Calculated properties

GeLi2MoO6 [R-3, no. 148], under 8 GPa / r²SCAN / mean atomic volume 9.1 A^3/atom
Au2SrSnO4 [P-3m1], +3.6% biaxial strain in the (10-10) plane, other dimensions held / GGA-PBEsol (remark: doubtful: the average over energy may be far from the value at the Fermi level itself, and can even change the other way) / electronic DOS in a window of about ±0.2 eV centered on the Fermi energy 0.750 states/eV per atom
YInGa2O6 [P-3m1], -1.5% biaxial strain in the (0001) plane / LAK / m_h* (harmonic average over directions) 2.063 m₀
Tl5RbCl5Br [Pmmm], -2.4% biaxial strain in the (001) plane / B3LYP / computed smallest valence-to-conduction band gap at the same k-point 3.793 eV
Se8Sn3Zr [P-3m1, no. 164] / r²SCAN+rVV10 / computed band gap E_g 0.55 eV
Mo3ReS4Te4 [P3m1, no. 156] / rVV10 / electronic DOS in a window of about ±0.4 eV centered on the Fermi energy 0.282 states/eV per atom
A15 V3Ga [Pm-3n] / PET-OMat-S (machine-learned potential) / mean atomic volume 13.7 A^3/atom
LiO6Pb2Re [Fm-3m, no. 225] / GGA-PBE / m_h* (harmonic average over directions) 0.503 m₀ / Voigt–Reuss–Hill shear modulus 36.39 GPa / VRH-averaged elastic modulus E 96.68 GPa / elastic stiffness constant C11 123.1 GPa / elastic stiffness constant C12 79.39 GPa
MnO [R-3m, no. 166], +1% uniaxial strain parallel to [11-20] / GGA-PBEsol / conduction-band effective mass 0.32 m₀
NbSi8TaTi2V4 [Amm2, no. 38], -0.8% uniaxial strain parallel to [100] / GGA-PBEsol / maximum first-shell bond length around tantalum 3.040 Å / mean ε_trans 0.347 %
ordered SnS0.5Se0.5 [R-3m, no. 166], biaxially strained by -2% in the (10-10) plane / LDA / lowest ω_opt(Γ) (< 0 if imaginary) -37.16 1/cm
NaTe2Yb [R-3m, no. 166] / HSEsol (remark: 4f levels left out) / computed smallest valence-to-conduction band gap at the same k-point 3.144 eV
SiGe [P63/mmc] / GGA-PBEsol (remark: doubtful: it includes the strain energy of another functional's geometry) / E_form 0.28 eV atom⁻¹
AgSn2 [I4/mmm, no. 139] / PET-OMat-S (machine-learned potential) / E_form 0.02 eV atom⁻¹
AgMn [R-3m, no. 166] / GGA-PBE (remark: not the ground state) / electronic DOS in a window of about ±0.2 eV centered on the Fermi energy 0.639 states/eV per atom / mean Fermi speed 4.656 10⁵ m/s / spin polarization near E_F -50.74 % / largest on-site spin moment 3.974 μ_B
Ag3Cd [Pnnm], -0.5% biaxial strain in the (100) plane / PW91 / electronic DOS in a window of about ±0.2 eV centered on the Fermi energy 0.269 states/eV per atom
Ba4Zn2AsPBi2 [Cm], +3% biaxial strain in the (001) plane, other dimensions held / GGA-PBE / m_h* (harmonic average over directions) 0.208 m₀ / ΔE vs. the undeformed cell 11.01 meV per atom / mean in-plane stress σ_∥ (positive = tensile) 1.825 GPa
Al2Ge4O11 [P-1, no. 2], under uniaxial strain of +1% in the [010] direction, other dimensions fixed / LDA / computed band gap E_g 2.20 eV
As2Ni4Ti [P42/mnm, no. 136] / GGA-PBEsol / computed band gap E_g 0.00 eV
NiP2Se6Sn [C2, no. 5] / rev-vdW-DF2 / E_form -0.14 eV atom⁻¹
wurtzite BeSe / HSE / computed smallest valence-to-conduction band gap at the same k-point 5.061 eV; vs lab value: BeSe (zincblende, F-43m): smallest direct gap 5.5 eV (direct gap at zone centre)
O4VW [P-6m2, no. 187] / vdW-DF-C09 / net spin moment 0.08 Bohr magnetons per atom
KMnO4P [P-1, no. 2] / PBE+U / length of lattice vector a 5.572 Å / cell parameter along the b axis 8.766 Å / c lattice constant 9.110 Å; vs lab value: a = 5.481, b = 8.627, c = 8.886 Å (single crystal, 295 K, single-crystal X-ray diffraction, on the paper's own axes)
CdI2-type HfSe2 / HSE / computed smallest valence-to-conduction band gap at the same k-point 2.153 eV; vs lab value: smallest direct gap 2.02 eV (1T, reflectivity)
AgAuSn2 [P-6m2, no. 187] / LDA / computed band gap E_g 0.00 eV
β-CdH2O2, -2.4% (0001) biaxial strain, out-of-plane dimension fixed / HSE06@PBE / computed smallest valence-to-conduction band gap at the same k-point 3.764 eV
Sb4SeTe5 [C2/m] / PBE+D3(BJ) / length of lattice vector a 19.93 Å / cell parameter along the b axis 4.229 Å / c lattice constant 7.318 Å / D_calc 6.534 g cm⁻³ / average nearest-neighbor distance 3.006 Å / lattice angle β of the conventional cell 97.02 deg
CrO9Re2 [P4/mmm, no. 123] / MACE-MPA-0 (machine-learned potential) / mean atomic volume 13.6 A^3/atom
Ru2PtNiGe4 [Pm], +1.6% biaxial strain in the (001) plane, other dimensions held / GGA-PBE / average nearest-neighbor distance 2.472 Å / minimum first-shell distance around Ge 2.431 Å / maximum first-shell bond length around germanium 2.955 Å
Hf2O8SiTi [I-4m2, no. 119] / GGA-PBEsol (remark: doubtful) / minimum first-shell distance around Hf 2.062 Å
HfMn6Sn6 [P6/mmm], spins alternating (0001) planes / GGA-PBEsol / electronic DOS in a window of about ±0.4 eV centered on the Fermi energy 0.689 states/eV per atom / largest on-site spin moment 2.276 μ_B / energy referenced to the solution from a ferromagnetic initial guess 40.31 meV per Mn atom; vs lab value: HfMn6Sn6 (P6/mmm): ordered moment 2.18 μB (for Mn, at 2 K, by neutron diffraction)
LiPd4HgAl2 [R-3m] / PET-OMat-S (machine-learned potential) / Voigt–Reuss–Hill shear modulus 27.90 GPa / VRH-averaged elastic modulus E 77.05 GPa / elastic stiffness constant C11 184.2 GPa / elastic stiffness constant C12 101.1 GPa / elastic stiffness constant C13 84.59 GPa / elastic stiffness constant C33 109.9 GPa